crystal, space group, experiment, method, volume [Å³ per atom]
U2SiB, Pmn2_1, -, r2SCAN, 16.6
TiAg2K2S4, P4_2/mcm, -, r2SCAN, 25.3
CoBe2O3, Cmc2_1, -, r2SCAN, 8.2
KLiS·3H2O, R3, -, r²SCAN+rVV10, 12.0
Rb3AlO3, C2/m, -, r2SCAN, 19.4
HfCsTe3, P6_3/mmc, -, r2SCAN, 37.9
CdCu2Ca5, I4/mcm, -, PBE, 29.0
Sn3PO4F3, R3, volume 17.34 Å³/atom (diffraction), PBE, 19.2
Cs2Co5O10, C2/m, -, r²SCAN+U, 16.3
Tl4CsCl5, R-3m, -, r2SCAN, 34.7
SnPtNp, F-43m, -, r²SCAN+rVV10, 24.6
CoK5O2S, P4/mmm, -, r²SCAN+rVV10, 25.9